DFT results

InAl3Sb4 (Pm), at 0.5 GPa; GGA-PBEsol; a: 7.236 Å; cell length b: 4.395 Å; c: 7.607 Å; theoretical density: 4.687 g cm⁻³; ⟨dNN⟩: 2.674 Å; ⟨d⟩ from the Sb site to its 4 NNs: 2.699 Å
ordered Zr₀.₅Ti₀.₅S₂ (P-4m2), at 4 GPa; GGA-PBEsol; a: 4.223 Å; c: 6.089 Å; theoretical density: 4.087 g cm⁻³; ⟨dNN⟩: 2.453 Å; shortest center-to-vertex distance in the Ti coordination polyhedron: 2.419 Å; distance from Ti to its farthest first-shell neighbor: 2.419 Å
orthorhombic platinum monosilicide; GGA-PBE; a: 5.657 Å; cell length b: 3.636 Å; c: 5.978 Å; theoretical density: 12.06 g cm⁻³; ⟨dNN⟩: 2.437 Å; shortest distance between platinum and a neighbouring atom: 2.437 Å; vs measured: a = 5.595, b = 3.603, c = 5.932 Å (diffraction, on the paper's own axes), density 12.47 g/cm³ (orthorhombic)
In₃Se₂S (Cm), (100)-plane biaxial strain: +1%; PBE+D3(BJ); a: 20.05 Å; cell length b: 4.027 Å; c: 9.515 Å; theoretical density: 5.155 g cm⁻³; ⟨dNN⟩: 2.603 Å; shortest center-to-vertex distance in the In coordination polyhedron: 2.542 Å
Sc₃In₂AlN₆ (C2/m), (001)-plane biaxial strain: +3%; GGA-PBE; a: 14.25 Å; cell length b: 3.313 Å; c: 6.281 Å; theoretical density: 5.452 g cm⁻³; ⟨dNN⟩: 2.219 Å; shortest center-to-vertex distance in the In coordination polyhedron: 2.305 Å
IrPt3Si4 (Pm), -3% uniaxial strain along [001]; GGA-PBEsol; a: 5.491 Å; cell length b: 3.651 Å; c: 5.771 Å; theoretical density: 12.77 g cm⁻³; ⟨dNN⟩: 2.402 Å; shortest center-to-vertex distance in the Ir coordination polyhedron: 2.388 Å
Cs₃RbCo₂O₅ (C2/c); PBE+U; a: 7.215 Å; cell length b: 18.00 Å; c: 7.914 Å; β angle of the conventional unit cell: 106.0 degrees
Pb₃Zr₂SnO₉ (P4/mmm), at 3 GPa; r²SCAN; a: 4.121 Å; c: 12.29 Å; theoretical density: 8.489 g cm⁻³; ⟨dNN⟩: 2.214 Å; ⟨d⟩ from the Zr site to its 6 NNs: 2.064 Å
MnSnTa₂O₈ (C2/m), (100)-plane biaxial strain: +2.4%; GGA-PBEsol; a: 8.605 Å; cell length b: 6.078 Å; c: 6.771 Å; theoretical density: 6.232 g cm⁻³; ⟨dNN⟩: 1.878 Å; shortest center-to-vertex distance in the Sn coordination polyhedron: 2.026 Å; vs measured: unstrained MnSnTa2O8 (wodginite, C2/c): density 7.69 g/cm³ (single crystal, natural mineral)
SrPbTi2O6 (Fm-3m); GGA-PBE; a: 7.912 Å; theoretical density: 6.525 g cm⁻³; ⟨dNN⟩: 2.142 Å
NaMgVF₆ (P-31c); PBE+U; a: 5.312 Å; c: 8.966 Å
YSc₄N₅ (Immm); r²SCAN; a: 3.241 Å; cell length b: 4.607 Å; c: 16.25 Å; theoretical density: 4.637 g cm⁻³; ⟨dNN⟩: 2.256 Å; shortest center-to-vertex distance in the N coordination polyhedron: 2.237 Å
lanthanum sesquioxide (La₂O₃) (P-3m1); LDA; a: 3.885 Å; c: 5.950 Å; theoretical density: 6.957 g cm⁻³; ⟨dNN⟩: 2.403 Å; shortest center-to-vertex distance in the O coordination polyhedron: 2.336 Å; distance from O to its farthest first-shell neighbor: 2.671 Å; vs measured: a = 3.945, c = 6.151 Å (hexagonal), density 6.57 g/cm³ (hexagonal La2O3 type, X-ray density from lattice constants, X-ray diffraction)
Sr₃HfSn₂O₉ (P4/mmm); GGA-PBEsol; a: 4.082 Å; c: 12.18 Å; theoretical density: 6.731 g cm⁻³; ⟨dNN⟩: 2.201 Å
Pb2InNbO6 (Amm2); GGA-PBEsol; a: 8.085 Å; cell length b: 5.905 Å; c: 6.010 Å; theoretical density: 8.312 g cm⁻³; ⟨dNN⟩: 2.032 Å
Rb₄SnO₄ (P-1); GGA-PBE; a: 6.913 Å; cell length b: 6.920 Å; c: 10.28 Å; theoretical density: 4.077 g cm⁻³; ⟨dNN⟩: 2.379 Å; vs measured: a = 6.773, b = 6.776, c = 10.122 Å (diffraction, on the paper's own axes)